Simulation summary

At the hybrid DFT (HSE06) level, Al5CoRh2W2 (space group No. 2) (P-1-ordered) (remark: doubtful: it includes the strain energy of another functional's geometry) shows a heat of formation of -0.51 eV/atom.
According to DFT (r2SCAN), Al4CaPd2Si2Sr (space group No. 5) has a heat of formation of -0.60 eV/atom.
At the RPA@r2SCAN level, AlAuF6 (space group No. 148) (remark: doubtful: a missing or small moment may come from starting with too little spin, or none) shows a heat of formation of -2.15 eV/atom.
At the DFT-LDA level, C18H10S2 (space group P21/c) shows a heat of formation of 0.02 eV/atom.
At the PET-OMat-S (machine-learned potential) level, Ir5MnTi2 (space group No. 38) shows a heat of formation of -0.62 eV/atom.
At the mBEEF level, D019 InNi3 (remark: doubtful) shows a heat of formation of -0.08 eV/atom. In the lab, InNi3 (P63/mmc) shows a formation enthalpy of -47.1 kJ/mol (at 298 K).
According to SCAN+rVV10, K2NaTiOF5 (space group I4mm) (remark: doubtful: it includes the strain energy of another functional's geometry) has a heat of formation of -3.36 eV/atom.
According to DFT (PBEsol), Co2PtAl3 (space group Cmmm) has a heat of formation of -0.71 eV/atom.
According to WC, I6In2NaY (space group No. 146) (remark: doubtful: it includes the strain energy of another functional's geometry) has a heat of formation of -1.13 eV/atom.
According to MACE-MPA-0 (machine-learned potential), C15 HfMo2 has a heat of formation of -0.18 eV/atom. In experiments on it, the formation enthalpy is -19.2 kJ/mol (powder, high-temperature direct synthesis calorimetry).
At the rSCAN level, CPt3 (space group No. 182) shows a heat of formation of 0.37 eV/atom.
According to PET-OMat-S (machine-learned potential), ReSe4Sn (space group No. 12) (remark: doubtful: it includes the strain energy of another functional's geometry) has a heat of formation of -0.17 eV/atom.